When Ni2AuGa (P4/mmm) is calculated with r²SCAN, the a-axis lattice constant is 3.804 angstrom, the c is 3.572 angstrom, the mass per unit volume is 12.34 g/cc and the average nearest-neighbour interatomic distance is 2.609 angstrom.
When LiAlS2 (I-42d) is calculated with rev-vdW-DF2, the formation enthalpy is -1.45 eV atom⁻¹.
When As1 In3 N1 P1 (#156) (at a pressure of 1 GPa) is calculated with r²SCAN, the mean atomic volume is 22.7 Å3/atom.
We ran r²SCAN on Al1 Ga1 N2 (#8) and found that its avg. distance from Al to its 4 NNs is 1.895 angstrom and its avg. distance from Ga to its 4 NNs is 1.947 angstrom.
We ran GGA-PBEsol on Cl1 F2 Li1 (#194) and found that its directionally averaged hole effective mass (harmonic mean) is 1.399 m₀.
When Al1 As1 P1 Tl1 (#9) is calculated with SOGGA11-X, the computed direct band gap is 2.661 eV.
When As1 Cu1 Mn1 (#129) ((001)-plane biaxial strain: -3%, cell clamped out of plane) is calculated with PBEsol+DMFT (remark: not the ground state), the highest long-lived on-site d-electron moment in the paramagnetic (PM) phase is 2.386 Bohr magnetons and the highest instantaneous on-site magnetic moment of the d electrons is 2.846 Bohr magnetons.
When Zn4SSe2Te (I-42m) (-2% uniaxial strain along [001]) is calculated with GGA-PBEsol (remark: doubtful), the one-third of the trace of the high-frequency dielectric tensor is 7.594 and the polarization-averaged long-wavelength refractive index is 2.756.
We ran PET-OMAD-S (machine-learned potential) on Br1 Cl2 K1 (#166) and found that its mean atomic volume is 39.4 Å3/atom.
We ran r²SCAN on Co2AgGa2 (P-3m1) and found that its mean atomic volume is 14.9 Å3/atom.
We ran DFT-LDA on Mg1 Sc4 Zn3 (#166) and found that its electronic density of states near the Fermi level (within about 0.2 eV) is 1.024 states/eV per atom.
When Ba1 Ga1 Pd1 Si2 (#107) is calculated with r²SCAN, the electronic density of states near the Fermi level (within about 0.2 eV) is 0.315 states/eV per atom, the unscreened plasma energy averaged over polarisation directions is 4.270 eV, the in-plane Drude plasma frequency is 4.231 eV, the c-axis unscreened plasma energy is 4.348 eV, the orientationally averaged ρλ figure of merit is 20.08 10⁻¹⁶ Ω m² and the basal-plane ρλ is 20.68 10⁻¹⁶ Ω m².
When C1 V1 Zr1 (#12) is calculated with vdW-DF3-opt1, the computed E_gap is 0.00 eV.
When Al1 As1 B3 P3 (#38) (at a pressure of 1.5 GPa) is calculated with HSE, the mean atomic volume is 14.1 Å3/atom.
We ran optB88-vdW on CaZn2SiGe (Cmcm) (remark: doubtful: it includes the strain energy of another functional's geometry) and found that its formation enthalpy is -0.31 eV atom⁻¹.
When Ga1 In1 O4 Zn1 (#160) (ε_[0001] = +2%, uniaxial) is calculated with PET-OMAD-S+D3(BJ) (machine-learned potential), the energy relative to the unstrained structure is 2.574 meV atom⁻¹ and the uniaxial normal stress (compression negative) is 3.598 GPa.
When S5 Sr6 Te1 (#12) is calculated with HSE, the formation enthalpy is -2.24 eV atom⁻¹.
We ran r²SCAN on Cd4SSe3 (Pmn21) (at 1.5 GPa) and found that its frequency of the lowest Γ-point optical mode (negative values denote imaginary frequencies) is 31.06 cm⁻¹.
When AuIn2 (P4/mmm) is calculated with GGA-PBEsol (remark: doubtful), the phonon-limited basal-plane resistivity at 300 K is 16.63 μΩ cm. In the lab, AuIn2 (Fm-3m) shows a resistivity of 8 μΩ cm (295 K, quoted from Jan et al.).
We ran HSE on Ba1 O2 Sr1 (#123) and found that its mean atomic volume is 19.3 Å3/atom.
We ran HSE06+D3(BJ) on YZnAsS (R-3m) and found that its computed direct band gap is 1.070 eV, its directionally averaged hole effective mass (harmonic mean) is 0.386 m₀, its G_VRH is 32.28 GPa, its Young's modulus E in the Hill approximation is 85.02 GPa, its C11 is 120.4 GPa and its C12 is 63.52 GPa.
When Au3 Ga1 Sb2 (#139) is calculated with HSE, the electronic density of states near the Fermi level (within about 0.2 eV) is 0.278 states/eV per atom.
We ran mBEEF on Nb3Ge (Pm-3m) and found that its electronic density of states near the Fermi level (within about 0.2 eV) is 1.008 states/eV per atom and its average band velocity magnitude at E_F is 3.609 10⁵ m/s.
We ran GGA-PBEsol on Ga1 N1 and found that its mean atomic volume is 11.4 Å3/atom. Experiment gives it a volume of 11.52 Å³/atom (diffraction).
We ran RPA@r²SCAN on Ni2 P1 Si1 Y1 (#107) and found that its formation enthalpy is -0.95 eV atom⁻¹.
We ran r²SCAN on Al2 In3 Sb6 Sc1 (#25) and found that its conduction-band effective mass is 0.38 m₀.
When Ge1 Ni2 O4 (#227) (+2% (001) biaxial strain) is calculated with PBEsol0, the largest atomic spin magnetic moment is 1.727 Bohr magnetons, the energy relative to the unstrained structure is 7.935 meV atom⁻¹ and the average in-plane stress (tensile positive) is 6.400 GPa. As measured, unstrained Ge1 Ni2 O4 (cubic, Fd-3m) has an ordered moment of 2.2 μB (for Ni, 4.2 K).
When Cd6Te5Se (Cm) is calculated with MACE-MPA-0 (machine-learned potential), the mean atomic volume is 35.6 Å3/atom.
When La2 Sc1 Sn2 (#71) is calculated with DFT-LDA, the electronic density of states near the Fermi level (within about 0.2 eV) is 0.918 states/eV per atom.
When n = 2 Ruddlesden–Popper Ba3Hf2S7 is calculated with vdW-DF-cx, the conduction-band effective mass is 0.25 m₀.
We ran GGA-PBEsol on Ag1 Br4 Co1 Cu1 (#82) (ε_[110] = -1.5%, uniaxial) and found that its net magnetic moment μ is 0.43 μB per atom.
When Au3 Cu3 Hf3 Ti2 Zr1 (#35) is calculated with rev-vdW-DF2, the electronic density of states near the Fermi level (within about 0.4 eV) is 0.559 states/eV per atom.